Computed values

crystal	symmetry	theory	atomic volume [Å^3/atom]	measured
Ga4NiPt2Sr	R-3m, #166	r²SCAN	17.9	-
CoMnO6Sr2	I4/mmm, #139	r2SCAN+U	11.4	-
CoIr3Ni2	C2/m, #12	r²SCAN	12.8	-
AuGa2Sc5	I4/mcm, #140	r²SCAN	20.9	-
Pd2SnY	P2_1/m, #11	r²SCAN	19.6	Pd2SnY (Fm-3m): volume = 18.81 Å³/atom (diffraction)
C2DyNi	Amm2, #38	r²SCAN	12.0	volume = 12.00 Å³/atom (diffraction)
Sr2CaMnO6	Pm	r2SCAN+U	13.4	-
GeO5SrV	C2/c, #15	r2SCAN+U	12.5	-
Ca2Cl6InLi	R3, #146	r2SCAN+rVV10	26.5	-
CoIr2W	Cmcm, #63	r²SCAN	13.7	-
BaCu4Ge2	Cmmm, #65	r²SCAN	18.5	-
EuRhF6	Fm-3m	r²SCAN	18.6	-
Ag5EuIn	Pnma, #62	r²SCAN	20.9	volume = 21.03 Å³/atom (296 K, diffraction)
BeBr4CsLi	P2_1/m, #11	r2SCAN+rVV10	28.5	-
F6GeK	R-3m, #166	r²SCAN	14.0	-
Ti2WPt	P4/mmm	r²SCAN	15.7	-
Ru6SiV5	P2/m, #10	r²SCAN	13.2	-
HfNbSn	I4mm, #107	r²SCAN	20.4	-
As2Au2Ba	C2/m, #12	r²SCAN	24.4	-
C9H9BrO	P21/c	r2SCAN+rVV10	9.9	-
CaYNi2Si4	Amm2	r²SCAN	16.4	-
CdGe2Na2Se6	Cc, #9	r2SCAN+rVV10	27.1	volume = 27.11 Å³/atom (296 K, diffraction)
AsRbS4Si	P2_1/m, #11	r2SCAN+rVV10	25.7	-
Hf5In3P	P6_3/mcm, #193	r²SCAN	20.7	-